Simulation summary

[r2SCAN+rVV10] Cs3Na3Sb2 (P-4m2): net magnetic moment μ = 0.00 μB per atom
[r2SCAN+U] cesium sodium manganese fluoride (Cs2NaMnF6) (C2/m, no. 12) (remark: the magnetic order is undecided): net magnetic moment μ = 0.40 μB per atom
[PBE] sodium barium telluride (Na4BaTe3) (R-3m, no. 166): net magnetic moment μ = 0.00 μB per atom
[PBE] L21 SnHfRu2: net magnetic moment μ = 0.00 μB per atom
[r2SCAN] intermetallic Mg4Ir5Ga3 (I-4m2, no. 119): net magnetic moment μ = 0.00 μB per atom
[r2SCAN+U] AgV2O10P2 (P21/c, no. 14) (remark: the magnetic order is undecided): net magnetic moment μ = 0.07 μB per atom
[r2SCAN+U] OsCoCa2O6 double perovskite: net magnetic moment μ = 0.10 μB per atom [experimental value: saturation moment per atom = 0.177 μB (powder, 5 K, SQUID hysteresis loop to 5 T)]
[PBE] GdTaB3 (P21/m): net magnetic moment μ = 0.00 μB per atom
[PBE] ErRh2Si (Cmcm) (remark: 4f moments left out): net magnetic moment μ = 0.00 μB per atom
[r2SCAN] spinel MgLu2Se4: net magnetic moment μ = 0.00 μB per atom
[HSE06] LiNO2 (Imm2, no. 44): net magnetic moment μ = 0.00 μB per atom
[optB86b-vdW] RhO(OH) (R3m): net magnetic moment μ = 0.00 μB per atom
[r2SCAN+D4] C2H3N2Cl2 (P-1, no. 2): net magnetic moment μ = 0.00 μB per atom
[r2SCAN+U] MnCl2 (Pnnm): net magnetic moment μ = 0.00 μB per atom
[r2SCAN] rock-salt NaCl (Fm-3m, no. 225): net magnetic moment μ = 0.00 μB per atom
[PBE0] cesium lithium aluminum fluoride (Cs2LiAlF6) (Fm-3m, no. 225): net magnetic moment μ = 0.00 μB per atom
[HSE06] barium magnesium bismuth antimonide (Ba5MgBi2Sb2) (Cm, no. 8): net magnetic moment μ = 0.00 μB per atom
[r2SCAN+rVV10] α-UO3 (P-3m1): net magnetic moment μ = 0.00 μB per atom
[PBE] cesium iron chromium oxide (CsFeCrO4) (P63, no. 173): net magnetic moment μ = 0.43 μB per atom
[HSEsol] strontium cadmium phosphide (Sr2CdP2) (Cmc21, no. 36): net magnetic moment μ = 0.00 μB per atom
[r2SCAN] RbNbOF4 (C2): net magnetic moment μ = 0.00 μB per atom
[r2SCAN] AcPO4 (P6222): net magnetic moment μ = 0.00 μB per atom
[r2SCAN] TlBCl4 (P-421c, no. 114): net magnetic moment μ = 0.00 μB per atom
[r2SCAN] zirconium nitride (Zr2N) (P42/mnm, no. 136): net magnetic moment μ = 0.00 μB per atom